Simulation summary

PBE run on cubic FeMnO6Sr2 [Fm-3m] finished: density = 5.477 g/cm³, mean distance to the nearest neighbour = 2.094 Å, lattice constant a = 7.738 Å, mean distance from the Fe site to its 6 nearest neighbours = 1.933 Å
PBE+D3(BJ) run on WS2 [P63/mmc], +1.2% uniaxial strain along [11-20] finished: hole mass (harmonic mean over directions) = 0.612 m_e, energy relative to the unstrained cell = 1.714 meV/atom, uniaxial stress, positive in tension = 2.761 GPa [experimental value: WS2 (single-layer 2H, P63/mmc): hole mass 0.45 m_e (monolayer, doped, 85 K, ARPES)]
PBEsol run on HfZrTi2O8 [P-4m2], -2.4% biaxial strain in the (110) plane (remark: without LO-TO splitting) finished: highest zone-center phonon = 690 cm-1
r2SCAN run on cubic C3GeSi4 [P-43m], +2% uniaxial strain along [111], other dimensions held (remark: doubtful) finished: density of states within about 0.2 eV of the Fermi level = 0.081 states/eV per atom